First-principles data

| Compound | Symmetry | System | measured | Theory | Remark | Result |
|---|---|---|---|---|---|---|
| In4GaAl3P8 | Pm | B substituting for Al (site 3 of 3), 1 in 6 | - | hybrid DFT (HSE06) | - | theoretical largest energy gap near the Fermi level 1.388 eV; theoretical energy of the lowest unoccupied state relative to the highest occupied state 1.388 eV |
| I2O2Sr2Zn | - | chlorine substituting for oxygen in a sheet, 1 of 8 replaced | - | DFT (PBEsol) | - | theoretical largest energy gap near the Fermi level 1.587 eV; theoretical energy of the lowest unoccupied state relative to the highest occupied state 0.000 eV |
| LaLu2TaO7 | Cmcm | - | - | hybrid DFT (HSE06) | - | theoretical largest energy gap near the Fermi level 5.206 eV; theoretical energy of the lowest unoccupied state relative to the highest occupied state 5.206 eV |
| monoclinic Hf2SSe5Sn | Cm, no. 8 | bismuth substituting for selenium (site 3 of 3), 1 of 30 replaced | - | HSE06+D3(BJ) | doubtful | theoretical largest energy gap near the Fermi level 0.344 eV; theoretical energy of the lowest unoccupied state relative to the highest occupied state 0.000 eV |
| tetragonal AgGaS2 | - | - | band gap = 2.7 eV (77 K, photoluminescence excitation) | DFT (r2SCAN) | doubtful: two programs disagree under PBEsol | theoretical largest energy gap near the Fermi level 1.540 eV; theoretical energy of the lowest unoccupied state relative to the highest occupied state 1.540 eV |
| tetragonal beryllium zinc sulfide BeZnS2 | I-42d, no. 122 | neutral vacant beryllium site, 32 atoms/cell | - | hybrid DFT (HSE06) | doubtful: a hybrid seldom loses a moment, so this one has probably kept a false state from its start | theoretical largest energy gap near the Fermi level 3.821 eV; theoretical energy of the lowest unoccupied state relative to the highest occupied state 0.000 eV; total spin magnetic moment of the cell 0.000 μB; largest single-site spin moment (m_max) 0.000 μB |
| LiNbO3-type GeO3Zn | R3c, no. 161 | selenium substituting for zinc, 1 of 8 replaced | - | HISS | doubtful | theoretical largest energy gap near the Fermi level 2.249 eV |
| monoclinic rubidium manganese sulfide Rb2Mn3S4 | C2/m, no. 12 | neutral native manganese interstitial, 36 atoms/cell | - | hybrid DFT (HSE06) | not the ground state | theoretical largest energy gap near the Fermi level 1.141 eV; theoretical energy of the lowest unoccupied state relative to the highest occupied state 0.452 eV; total spin magnetic moment of the cell 63 μB; largest single-site spin moment (m_max) 4.441 μB |
| cubic zirconium rhodium arsenide ZrRhAs | F-43m, no. 216 | neutral vacant zirconium site, 24 atoms/cell | - | hybrid DFT (HSE06) | - | theoretical largest energy gap near the Fermi level 0.955 eV; theoretical energy of the lowest unoccupied state relative to the highest occupied state 0.000 eV |
| Bi2TeO5 | Aem2 | - | band gap = 3.21 eV | DFT (r2SCAN) | - | theoretical largest energy gap near the Fermi level 2.566 eV; theoretical energy of the lowest unoccupied state relative to the highest occupied state 2.566 eV |
| NaLi2AsO4 | Pmn21 | Pt substituting for Li, 12.5% Pt | - | evGW@r2SCAN | - | theoretical largest energy gap near the Fermi level 4.378 eV; theoretical energy of the lowest unoccupied state relative to the highest occupied state 4.378 eV |
| monoclinic BK2LiO3 | C2, no. 5 | - | - | hybrid DFT (HSE06) | - | theoretical largest energy gap near the Fermi level 5.389 eV; theoretical energy of the lowest unoccupied state relative to the highest occupied state 5.389 eV |
| monoclinic yttrium scandium indium selenide YSc2In3Se6 | C2/m, no. 12 | thallium substituting for indium (site 1 of 2), 1 of 9 replaced | - | DFT (r2SCAN) | - | theoretical largest energy gap near the Fermi level 0.621 eV; theoretical energy of the lowest unoccupied state relative to the highest occupied state 0.621 eV |
| orthorhombic cadmium zinc telluride Cd4Zn3Te7 | Imm2, no. 44 | neutral vacant zinc site (site 3 of 3), 28 atoms/cell | - | hybrid DFT (HSE06) | doubtful: the moment doesn't fit the electron count, so bands are partly filled on this k-mesh | theoretical largest energy gap near the Fermi level 1.307 eV; theoretical energy of the lowest unoccupied state relative to the highest occupied state 0.000 eV; total spin magnetic moment of the cell 1.25 μB; largest single-site spin moment (m_max) 0.189 μB |
| Ag2InAsTe4 | I-4 | Bi substituting for As, 1 in 4 | - | DFT (LDA) | - | theoretical largest energy gap near the Fermi level 0.485 eV; theoretical energy of the lowest unoccupied state relative to the highest occupied state 0.485 eV |
| monoclinic cadmium zinc sulfide Cd3Zn4S7 | Cm, no. 8 | neutral vacant sulfur site (site 4 of 7), 28 atoms/cell | - | hybrid DFT (HSE06) | - | theoretical largest energy gap near the Fermi level 2.554 eV; theoretical energy of the lowest unoccupied state relative to the highest occupied state 2.554 eV |
| tetragonal AsGaIn4P4 | I-4m2, no. 119 | sulfur substituting for phosphorus (next to 4 In), 1 of 12 replaced | - | WC | - | theoretical largest energy gap near the Fermi level 0.375 eV; theoretical energy of the lowest unoccupied state relative to the highest occupied state 0.000 eV |
| tetragonal ordered Ga0.25Al0.75N | I-42m, no. 121 | carbon substituting for nitrogen, 1 of 20 replaced | Ga0.25Al0.75N (alloy, P63mc): band gap = 5.2 eV (film, doped, 295 K, photoluminescence) | DD-RSH-CAM | doubtful | theoretical largest energy gap near the Fermi level 2.456 eV |
| monoclinic indium gallium aluminum arsenide In3GaAl4As8 | Cm, no. 8 | - | - | hybrid DFT (HSE06) | - | theoretical largest energy gap near the Fermi level 1.489 eV; theoretical energy of the lowest unoccupied state relative to the highest occupied state 1.489 eV |
| tetragonal gold chloride AuCl | I41/amd, no. 141 | - | - | DSH | - | theoretical largest energy gap near the Fermi level 4.234 eV; theoretical energy of the lowest unoccupied state relative to the highest occupied state 4.234 eV |
| monoclinic GeS7Sb4 | P21/m, no. 11 | chlorine substituting for sulfur (site 6 of 7), 1 of 28 replaced | - | DFT (r2SCAN) | - | theoretical largest energy gap near the Fermi level 1.076 eV; theoretical energy of the lowest unoccupied state relative to the highest occupied state 0.000 eV |
| zinc-blende InP | F-43m | Y substituting for In, 1 in 16 | undoped InP (zincblende, F-43m): band gap = 1.34 eV (300 K, direct) | evGW@r2SCAN | doubtful: differences from other cells or methods may come from unequal k-meshes, smearings or other settings | theoretical largest energy gap near the Fermi level 1.393 eV; theoretical energy of the lowest unoccupied state relative to the highest occupied state 1.393 eV |
| La5Y3S8 | R-3m | - | - | hybrid DFT (HSE06) | - | theoretical largest energy gap near the Fermi level 1.692 eV; theoretical energy of the lowest unoccupied state relative to the highest occupied state 0.000 eV |
| monoclinic rubidium thallium indium iodide RbTlIn2I4 | P2/m, no. 10 | cadmium substituting for thallium, 1 of 4 replaced | - | DFT (r2SCAN) | - | theoretical largest energy gap near the Fermi level 1.260 eV; theoretical energy of the lowest unoccupied state relative to the highest occupied state 0.000 eV |